Calculated properties

Sr4PbTe5 in No. 87 by mBEEF => volume 37.8 Å³/atom
La6N4SeS in No. 12 by HSE06 => volume 20.9 Å³/atom
CuCdGaTe3 in No. 8 by GAM => volume 32.9 Å³/atom
TaRhNi4 in F-43m, +1.5% biaxial strain in the (001) plane by BLYP => volume 13.1 Å³/atom
CuPN2 in I-42d, +2.4% uniaxial strain along [001] by PBEsol => volume 9.5 Å³/atom
RuO2 in P42/mnm, -1.5% biaxial strain in the (001) plane by PET-OMat-S (machine-learned potential) => volume 10.4 Å³/atom [measured: unstrained RuO2 (P42/mnm): volume 10.45 Å³/atom (diffraction)]
Cs2HfCl4Br2 in No. 12, under biaxial strain of +3% in the (100) plane by PET-OMAD-S (machine-learned potential) => volume 33.1 Å³/atom
Sr3Ga2O6 in No. 139 by r2SCAN => volume 13.6 Å³/atom
D1a WNi4, +1% [100] uniaxial strain by r2SCAN => volume 11.4 Å³/atom [measured: unstrained WNi4 (I4/m): volume 11.67 Å³/atom (diffraction)]
Na2HgCl4 (sodium tetrachloromercurate) in No. 65 by BEEF-vdW => volume 26.3 Å³/atom
PbSiO3 (lead metasilicate) in No. 221 by HSE06 => volume 10.1 Å³/atom [measured: PbSiO3 (P2/c): volume 14.93 Å³/atom (diffraction)]
ZrPd2In in No. 225 by r2SCAN => volume 17.8 Å³/atom
Cu2CdSnSTe3 in No. 8, at 1.5 GPa by r2SCAN => volume 27.0 Å³/atom
zinc-blende indium bismuthide by r2SCAN => volume 38.6 Å³/atom [measured: InBi (P4/nmm): volume 29.88 Å³/atom (diffraction)]
SrCu2F6 in No. 162 by PBEsol => volume 13.9 Å³/atom
Cr2GaB in P63/mmc by r2SCAN => volume 11.2 Å³/atom
IrAl7 in No. 65 by PET-MAD-S 1.6 (machine-learned potential) => volume 14.9 Å³/atom
tetragonal zircon BiVO4 in I41/amd, +1.6% uniaxial strain along [100] by PBEsol => volume 14.4 Å³/atom [measured: unstrained BiVO4 (I41/amd): volume 14.63 Å³/atom (diffraction)]
ScMo2Al4 in No. 139 by PBEsol => volume 16.3 Å³/atom
Lu2InGe in Amm2 by r2SCAN => volume 23.6 Å³/atom
inverse Heusler Mn2NiSn by PBEsol (remark: not the ground state) => volume 13.1 Å³/atom
Ta4Pt3 in No. 191 by PET-OMat-S (machine-learned potential) => volume 17.1 Å³/atom
Al3PAsSb in No. 156 by N12 => volume 23.3 Å³/atom
YPd2Al in P63/mmc, at 9 GPa by HSE12 => volume 17.5 Å³/atom
Ti5Pd3 in No. 123 by PBEsol => volume 15.4 Å³/atom
K2NiF4-type dicalcium silicate in No. 139, under biaxial strain of +1% in the (100) plane by r²SCAN+D4 => volume 10.6 Å³/atom [measured: unstrained Ca2SiO4 (P21/c): volume 12.32 Å³/atom (diffraction)]
SrNb2O6 (strontium metaniobate) in No. 12 by r2SCAN => volume 14.7 Å³/atom [measured: SrNb2O6 (P21/c): volume 13.18 Å³/atom (diffraction)]
CoPS in Pmn21, -2% uniaxial strain along [100] by LDA => volume 12.7 Å³/atom
ZrIrPtNi in Pmmm by r2SCAN => volume 15.0 Å³/atom
L12 VPd3, under biaxial strain of +1.6% in the (111) plane by SCAN+rVV10 (remark: not the ground state) => volume 14.5 Å³/atom [measured: unstrained VPd3 (I4/mmm): volume 14.34 Å³/atom (diffraction)]
Lu2S2Te in No. 164 by optB88-vdW => volume 25.3 Å³/atom
alpha-silver gallium oxide in No. 166, -2% [0001] uniaxial strain by PBEsol => volume 11.8 Å³/atom [measured: unstrained AgGaO2 (Pna21): volume 13.59 Å³/atom (293 K, diffraction)]